Computed values

Crystal, Symmetry, Case, Theory, Remark, Formation energy [eV per atom], measured
tetragonal Pb2HfNbO6, P4/mmm, -, r2SCAN+rVV10, -, -2.48, -
AlGaMgSe4, R3m, -, DFT-PBEsol, doubtful: it includes the strain energy of another functional's geometry, -0.74, -
KBi2, Fd-3m, -, DFT-r2SCAN, -, -0.33, -
trigonal PbSiCSn, P3m1, -, DFT-r2SCAN, doubtful: it includes the strain energy of another functional's geometry, 0.40, -
cubic germanium selenide (GeSe), F-43m, -, revTPSS, doubtful: it includes the strain energy of another functional's geometry, 0.09, GeSe (Pnma): formation enthalpy -50.3 kJ/mol (298.15 K)
hexagonal SiIn, P6_3mc, -, PBE+D3(BJ), doubtful: it includes the strain energy of another functional's geometry, 0.52, -
tetragonal copper(II) selenide (CuSe), P4_2/mmc, -, DFT-r2SCAN, doubtful: it includes the strain energy of another functional's geometry, -0.13, "CuSe (P63/mmc): formation enthalpy -39.6 kJ/mol, or -0.205 eV per atom (at 298 K, by calorimetry)"
rhombohedral Ga7N2P5, R3m, -, PBE+D2, doubtful: it includes the strain energy of another functional's geometry, -0.32, -
monoclinic ZnCdV2O7, C2, "C2-ordered, unlike-pair fraction 33%", DFT-PBEsol, -, -2.02, -
monoclinic PdAg3Au2Sn2, Pm, -, DFT-PBE, -, -0.12, -
trigonal MnBi2Se4, -, -, vdW-DF2, -, -0.45, -
tetragonal Sr2RuSnO6, P4/mmm, -, DFT (LDA), -, -2.36, -